PBEsol run on Mg3Ir4Al (Im-3m) finished: bulk modulus B = 181 GPa
PBEsol run on Na3LaTa4O12 (Im-3) finished: bulk modulus B = 148 GPa
r2SCAN run on MgBe2Se3 (Cc) finished: bulk modulus B = 67 GPa
r2SCAN run on CrUTiO6 (P312) finished: bulk modulus B = 214 GPa
PBEsol run on Fe3Te (P4/nmm) finished: bulk modulus B = 47 GPa
r2SCAN run on AgUS3 (R-3) finished: bulk modulus B = 58 GPa
r2SCAN run on HfTiO4 (hafnium titanate) (P21) finished: bulk modulus B = 205 GPa; vs measured: HfTiO4 (columbite-type (alpha-PbO2), disordered cations, Pbcn): bulk modulus = 147 GPa (ceramic, 300 K, high-pressure x-ray diffraction)
r2SCAN run on ThSn2N (P4/nmm) finished: bulk modulus B = 75 GPa
r2SCAN run on SnGe2N2 (Cmc21) finished: bulk modulus B = 69 GPa
r2SCAN+rVV10 run on TiWMoO8 (P21) finished: bulk modulus B = 93 GPa
r2SCAN run on YGe3 (Cmcm) finished: bulk modulus B = 81 GPa
r2SCAN run on AgNiCoO4 (P2/m) finished: bulk modulus B = 106 GPa
r2SCAN run on BeInAlS4 (I-4) finished: bulk modulus B = 55 GPa
r2SCAN+U run on La2FeInO6 (C2/m) finished: bulk modulus B = 164 GPa
r2SCAN+rVV10 run on KNb3O8 (potassium triniobate) (Cmcm) finished: bulk modulus B = 73 GPa
r2SCAN run on AlS (aluminum monosulfide) (P2/m) finished: bulk modulus B = 30 GPa
r2SCAN+D4 run on Ti (R-3m) finished: bulk modulus B = 117 GPa; vs measured: Ti (hcp, P63/mmc): bulk modulus = 106 GPa
r2SCAN+rVV10 run on CaAl2Se4 (Cccm) finished: bulk modulus B = 40 GPa
r2SCAN run on Rb2NaBiF6 (P21/c) finished: bulk modulus B = 38 GPa
r2SCAN+rVV10 run on Zn2SnAs2I2 (P-4m2) finished: bulk modulus B = 27 GPa
r2SCAN run on PbNd3Sn3TaO14 (P3121) finished: bulk modulus B = 174 GPa
r2SCAN run on Ge2SbAsSe2 (P3m1) finished: bulk modulus B = 27 GPa
r2SCAN run on Ta3Mo5C4N4 (Pmm2) finished: bulk modulus B = 363 GPa
r2SCAN run on AlSbO4 (aluminum antimonate) (Pbcn) finished: bulk modulus B = 238 GPa
r2SCAN run on Na3TaNb2O6 (P63/mmc) finished: bulk modulus B = 166 GPa
r2SCAN run on ZnAl2Te4 (zinc aluminum telluride) (I-4) finished: bulk modulus B = 35 GPa
r2SCAN run on NaPd3Hg5 (Aem2) finished: bulk modulus B = 47 GPa
r2SCAN run on Ni4Ga3Ge (Im-3m) finished: bulk modulus B = 166 GPa
r2SCAN+rVV10 run on BaW6Te6 (P-6) finished: bulk modulus B = 42 GPa
r2SCAN run on delafossite CuAlO2 (R-3m) finished: bulk modulus B = 188 GPa; vs measured: bulk modulus = 200 GPa (high-pressure X-ray diffraction)
r2SCAN+rVV10 run on CsAl3Te5 (P21/c) finished: bulk modulus B = 17 GPa
r2SCAN run on Sc3Zr3TaN8 (P2/m) finished: bulk modulus B = 214 GPa